Crystal	Space group	System	Functional	Remark	Result	lab value
ordered HgSe0.75S0.25	#215	on the lattice of Cd4Se3S	DFT (PBEsol)	without LO-TO splitting	highest phonon wavenumber at q = 0 (without LO–TO splitting) 254 cm-1	-
CoPd2PtSi4	#6	-	DFT (PBE)	-	average volume per atom 14.3 Å³ per atom	-
NaLaTi2O6	P4/mmm	-	DFT (r2SCAN)	doubtful	hole effective mass (harmonic mean over directions) 1.232 m0	-
AgCl (silver(I) chloride)	#186	-	B3PW91	-	calculated smallest direct gap 2.594 eV	AgCl (phase not stated): smallest direct gap = 5.46 eV (4.2 K, exciton peak plus binding energy, optical absorption)
Ge11Si3	#8	-	r2SCAN+D3(BJ)	-	calculated electronic band gap 0.67 eV	-
Ga5AlP3Sb3	R3	-	DFT (PBE)	-	ΔEf -0.21 eV/atom	-
wurtzite cadmium(II) sulfide	-	+1.2% uniaxial strain along [0001]	Stillinger-Weber (force field)	-	strain-induced change in total energy 1.239 meV atom⁻¹; σ (uniaxial, tension positive) 1.322 GPa	-
HfSn3O8	Pmmm	+0.75% shear strain between [100] and [001]	DFT (PBE)	-	calculated smallest direct gap 1.342 eV	-
Ga2InSb3	#44	-	LAK	doubtful: the gap is so narrow that the bands may be crossed or inverted	calculated electronic band gap 0.13 eV	-
ordered Mg0.75Zn0.25O	#166	-	DFT (PBE)	-	calculated electronic band gap 2.97 eV	-
Li3Co2AuO6	C2/m	-	SevenNet-0 (machine-learned potential)	doubtful: it relaxed to a cell whose proportions differ from the given one's by over 8%	average volume per atom 10.4 Å³ per atom	-
diopside (calcium magnesium metasilicate)	-	-2% biaxial strain in the (001) plane	rigid-ion Morse (force field)	-	average volume per atom 10.9 Å³ per atom	unstrained CaMgSi2O6 (C2/c): volume = 10.98 Å³/atom (diffraction)
ordered Ba0.5Ca1.5AlNbO6	#107	-	SevenNet-l3i5 (machine-learned potential)	-	average volume per atom 12.3 Å³ per atom	-
C3GeSn4	#186	-	rev-vdW-DF2	-	ΔEf 0.75 eV/atom	-
CHfNNb	#156	on the lattice of TaNbCN	DFT (PBEsol)	-	electronic DOS in a window of about ±0.2 eV centered on the Fermi energy 0.620 states/eV per atom; average vF 3.176 10⁵ m/s	-
Ba3Sn2	P43212	-1% uniaxial strain along [001]	DFT (r2SCAN)	-	strain-induced change in total energy 0.683 meV atom⁻¹; σ (uniaxial, tension positive) -0.479 GPa	-
Ag2Cu3InSn2	#6	-	DFT (r2SCAN)	-	ΔEf 0.10 eV/atom	-
HfN4Nb2V	#10	+0.8% biaxial strain in the (100) plane	DFT (LDA)	-	unit-cell parameter a 5.220 angstrom; b lattice parameter 3.083 angstrom; lattice parameter c 5.368 angstrom; crystal density 9.632 g/cc; mean distance to the closest neighbouring atom 2.140 angstrom; minimum first-shell distance around Hf 2.162 angstrom	-
Li2N4SbTa	#12	-	DFT (LDA)	-	calculated electronic band gap 0.62 eV	-
InO3Sc	#161	at 12 GPa	DFT (PBEsol)	-	average volume per atom 11.5 Å³ per atom	-
InGaZnO4 (IGZO)	#160	+1.6% biaxial strain in the (0001) plane, other dimensions held	DFT (PBE)	-	me* 0.17 m0	unstrained InGaZnO4 (R-3m): electron mass = 0.2 m_e (Seebeck coefficient against carrier density)
GaInSe2Te	#160	-	PBE+D3(BJ)	-	average volume per atom 24.6 Å³ per atom	-
BIr3Li3Ti2	#160	-	PET-OMat-S (machine-learned potential)	-	second-order elastic constant C44 32.39 GPa	-
cubic perovskite cesium magnesium fluoride	-	on the lattice of RbMgF3	HSE06@PBE	-	calculated smallest direct gap 9.359 eV	-
NiAuSn6Bi2	C2	-1.5% biaxial strain in the (010) plane	rev-vdW-DF2	-	calculated electronic band gap 0.00 eV	-
Ba4HfZrTi2O12	Amm2	+2% biaxial strain in the (100) plane	DFT (PBE)	-	d_max from Zr to its first coordination shell 2.214 angstrom; εzz (z normal to the (100) plane) -1.222 %	-
AgAu2CuSn2	#71	+1.5% uniaxial strain along [001]	DFT (PBE)	-	electronic DOS in a window of about ±0.2 eV centered on the Fermi energy 0.361 states/eV per atom	-
TaSnTe4	P-6m2	-	r2SCAN+rVV10	-	calculated electronic band gap 0.00 eV	-
SrZrPt4	F-43m	-	PET-OMat-S (machine-learned potential)	-	softest optical mode frequency at q = 0 (negative if unstable) 29.52 cm-1	-
PbPd5Si	#160	-	DFT (PBE)	-	crystal density 10.60 g/cc; mean distance to the closest neighbouring atom 2.556 angstrom; unit-cell parameter a 4.353 angstrom; lattice parameter c 21.99 angstrom; average distance from the Si site to its 11 nearest neighbors 2.701 angstrom	-
CuFe2Ni2Pt3	#47	-	DFT (PBE)	not the ground state	electronic DOS in a window of about ±0.2 eV centered on the Fermi energy 0.846 states/eV per atom; spin polarization P close to the Fermi level -54.91 %; maximum atom-resolved spin moment 3.077 Bohr magnetons	-
GeSiW	#107	-	PET-MAD-S 1.6 (machine-learned potential)	-	softest optical mode frequency at q = 0 (negative if unstable) 187.9 cm-1	-